Simulation summary

Zr3PtS4Se2Te2 (space group P1) / LDA / volume per atom 22.7 A^3/atom
ScO2 (scandium oxide) (space group P-1, no. 2), [001] axis strained uniaxially by +2% / MACE-MPA-0 (machine-learned potential) / volume per atom 11.5 A^3/atom
Ag2SiSe3 (space group P2_1/c, no. 14), [010] axis strained uniaxially by -1.2% / r2SCAN / volume per atom 24.3 A^3/atom
KGeO6I (space group P312, no. 149), [1-100] axis strained uniaxially by +2.4% / r²SCAN+D3(BJ) / volume per atom 14.6 A^3/atom
Al6PAs4Sb (space group P3m1, no. 156) / r2SCAN / volume per atom 23.5 A^3/atom
CdHgZnTe3 (cadmium mercury zinc telluride) (space group P3m1, no. 156) / PBEsol / volume per atom 32.3 A^3/atom
AgSO4 (space group P-1, no. 2), -1.5% (010) biaxial strain / r2SCAN / volume per atom 13.5 A^3/atom
Ti2W2N3 (space group I4/mmm) / PET-OMat-S (machine-learned potential) / volume per atom 10.8 A^3/atom
PtMn3B2 (platinum manganese boride) (space group Fmm2, no. 42) / r2SCAN / volume per atom 10.9 A^3/atom
SrRuCuSi2 (space group I-4m2) / MS2 / volume per atom 17.2 A^3/atom
Nb-Au compound NbAu4 (space group I4/m, no. 87), [001] axis strained uniaxially by -2.4% / vdW-DF-cx / volume per atom 17.2 A^3/atom
Ni3In2Se2 (space group R-3m), -0.75% biaxial strain in the (11-20) plane / r²SCAN+rVV10 / volume per atom 16.7 A^3/atom
In2O3 (space group R-3) / PBEsol / volume per atom 13.5 A^3/atom [expt.: In2O3 (R-3c): volume 12.61 Å³/atom (diffraction)]
LiGaSeS (space group I2_12_12_1, no. 24), -1.5% (001) biaxial strain / r2SCAN / volume per atom 21.3 A^3/atom
Co2NiGe2 (space group R3m), +0.8% uniaxial strain along [11-20] / PBEsol / volume per atom 11.7 A^3/atom
ZnCP2 (space group R-3m, no. 166) / PBEsol+D3(BJ) / volume per atom 17.1 A^3/atom